Simulation summary

formula & space group & observed & functional & remark & result \\
\hline
laihunite (Fe$_3$Si$_2$O$_8$) & - & - & r2SCAN & - & bulk modulus 130 GPa \\
Ba$_4$O$_3$ & No. 166 & - & r2SCAN+rVV10 & - & density 5.50 g/cm³; energy above competing phases 44 meV/atom; cohesive energy 4.88 eV/atom; states at Fermi level 0.40 per eV per atom \\
MnCo2Al4 & R-3m & - & r2SCAN & - & width of the hyperbolic range of photon energy 0.33 eV; chroma C* 10; lightness L* 74; redness a* 3; yellowness b* 9; least plasma energy over polarisations 1.32 eV \\
AlCrO$_3$ & No. 15 & - & r2SCAN+U & - & free path beyond which half of the heat is carried at 300 K by the Boltzmann equation in r2SCAN+U 131.2 nm; share of the heat-carrying phonons' scattering that is by four-phonon collisions at 300 K by the Boltzmann equation in r2SCAN+U 2.9 % \\
Zn4TeSe3 & R3m & - & r2SCAN+rVV10 & - & bulk modulus 63 GPa \\
neodymium gallate (NdGaO$_3$) & No. 62 & smallest direct gap = 6.29 eV (generalized ellipsometry) & r2SCAN & 4f levels left out & calculated least direct gap 4.68 eV \\
LaPdCuSi$_2$ & No. 119 & - & r2SCAN & - & calculated band gap 0.0 eV \\
SrLaTa$_2$O$_3$N$_3$(11$\bar{2}$) slab & No. 8 & - & r2SCAN & - & surface energy 1.5 J/m2 \\